How well do first-principles methods describe GeBr4 (P21/c)?

### Volume
| source | value | notes |
|---|---|---|
| DFT-LDA | 30.61 Å³/atom | calculated |
| MACE-MPA-0+D3(BJ) (machine-learned potential) | 35.59 Å³/atom | calculated |
| CHGNet 0.3.0+D3(BJ) (machine-learned potential) | 33.28 Å³/atom | calculated |
| rev-vdW-DF2 | 34.28 Å³/atom | calculated |
| r2SCAN+D4 | 34.85 Å³/atom | calculated |
| r2SCAN+rVV10 | 33.41 Å³/atom | calculated |
| r2SCAN+D3(BJ) | 34.22 Å³/atom | calculated |
| expt. | 34.68 Å³/atom | 93 K, diffraction |